{"formula": "Zr4CdGa", "sg": "I422", "case": "+2% uniaxial strain along [110]", "xc": "LDA", "calculated band-gap energy [eV]": 0.00}
{"formula": "VW2MoSi8", "sg": "P4/mmm", "xc": "BEEF-vdW", "calculated band-gap energy [eV]": 0.00}
{"formula": "LiYCu4", "sg": "F-43m", "xc": "HSE06", "calculated band-gap energy [eV]": 0.00}
{"formula": "Al5P4As", "sg": "I-4m2", "case": "-1.2% uniaxial strain along [100]", "xc": "ωB97X", "remark": "doubtful: the k-mesh, or the interpolation on it, may be too coarse", "calculated band-gap energy [eV]": 7.53}
{"formula": "trigonal In4NAs3", "sg": "P3m1, no. 156", "xc": "HSEsol", "calculated band-gap energy [eV]": 0.00}
{"formula": "orthorhombic SnAgCuBaGe", "sg": "Imm2, no. 44", "xc": "HSEsol", "calculated band-gap energy [eV]": 0.00}
{"formula": "Mg2Li", "sg": "C2/c", "xc": "HSE06", "calculated band-gap energy [eV]": 0.00}
{"formula": "tetragonal GaRhV", "sg": "I4mm, no. 107", "xc": "HSE06", "calculated band-gap energy [eV]": 0.00}
{"formula": "alpha-vanadium pentoxide", "sg": "Pmmn, no. 59", "case": "+0.75% shear strain between [010] and [100]", "xc": "HSE06", "calculated band-gap energy [eV]": 3.42, "experiment": "unstrained V2O5 (orthorhombic alpha-V2O5, Pmmn): optical gap = 2.47 eV (powder, UV-Vis absorption)"}
{"formula": "Li2BrClF8", "sg": "P-4", "xc": "LDA+SOC", "calculated band-gap energy [eV]": 3.14}
{"formula": "tetragonal NiRh2MgC", "sg": "P4/mmm, no. 123", "xc": "SCAN+rVV10", "calculated band-gap energy [eV]": 0.00}
{"formula": "tetragonal ordered MgSe0.5Te0.5", "sg": "I-42d, no. 122", "case": "at 4.5 GPa", "xc": "LDA", "calculated band-gap energy [eV]": 2.50}
{"formula": "trigonal Ca2SCl2", "sg": "P-3m1, no. 164", "xc": "r2SCAN+D3(BJ)", "calculated band-gap energy [eV]": 4.09}
{"formula": "LiMgIrSn", "sg": "F-43m", "xc": "HSE06", "calculated band-gap energy [eV]": 0.00}
{"formula": "tetragonal AgZr2Lu2", "sg": "I4/mmm, no. 139", "case": "on the lattice of Sc2Zr2Ag", "xc": "HSE06", "calculated band-gap energy [eV]": 0.00}
{"formula": "monoclinic BiAlO3", "sg": "C2/m, no. 12", "case": "+2% biaxial strain in the (001) plane, other dimensions held", "xc": "DD-r2SCANH", "calculated band-gap energy [eV]": 4.66}